{"compound": "nitrogen dioxide", "space_group": "Im-3", "system": "at 4 GPa", "method": "LDA", "mean atomic volume [A^3/atom]": 10, "experiment": "NO2 (Im-3) at ambient pressure: volume 12.94 Å³/atom (100 K, diffraction)"}
{"compound": "Ta2Zr2Ru", "space_group": "I4/mmm", "method": "r2SCAN", "remark": "doubtful: it relaxed to a cell whose proportions differ from the given one's by over 8%", "mean atomic volume [A^3/atom]": 20}
{"compound": "LuAgOS", "space_group": "Cmme", "method": "SevenNet-0 (machine-learned potential)", "mean atomic volume [A^3/atom]": 17}
{"compound": "Al2InP3", "space_group": "I-4m2", "system": "under biaxial strain of -1% in the (001) plane", "method": "PBEsol", "mean atomic volume [A^3/atom]": 22}
{"compound": "AuCuSnZr", "space_group": "F-43m", "method": "PBEsol", "mean atomic volume [A^3/atom]": 18}
{"compound": "CdCu2S2SnTe2", "space_group": "Fmm2", "method": "r2SCAN", "mean atomic volume [A^3/atom]": 25}
{"compound": "Ge2SeTe", "space_group": "R3m", "system": "+1.5% uniaxial strain along [1-100]", "method": "LDA", "mean atomic volume [A^3/atom]": 25}
{"compound": "BrIN2Zn4", "space_group": "R-3m", "method": "HSE06", "mean atomic volume [A^3/atom]": 16}
{"compound": "Ti4PtCu", "space_group": "Cmmm", "method": "HSE06", "mean atomic volume [A^3/atom]": 16}
{"compound": "BeCdSe2", "space_group": "Cm", "system": "under biaxial strain of -0.75% in the (010) plane", "method": "r2SCAN", "mean atomic volume [A^3/atom]": 22}
{"compound": "GeNbNi", "space_group": "P63mc", "method": "PBEsol", "mean atomic volume [A^3/atom]": 14}
{"compound": "Zr4AgGa", "space_group": "I422", "system": "-0.8% uniaxial strain along [100]", "method": "PBEsol", "mean atomic volume [A^3/atom]": 20}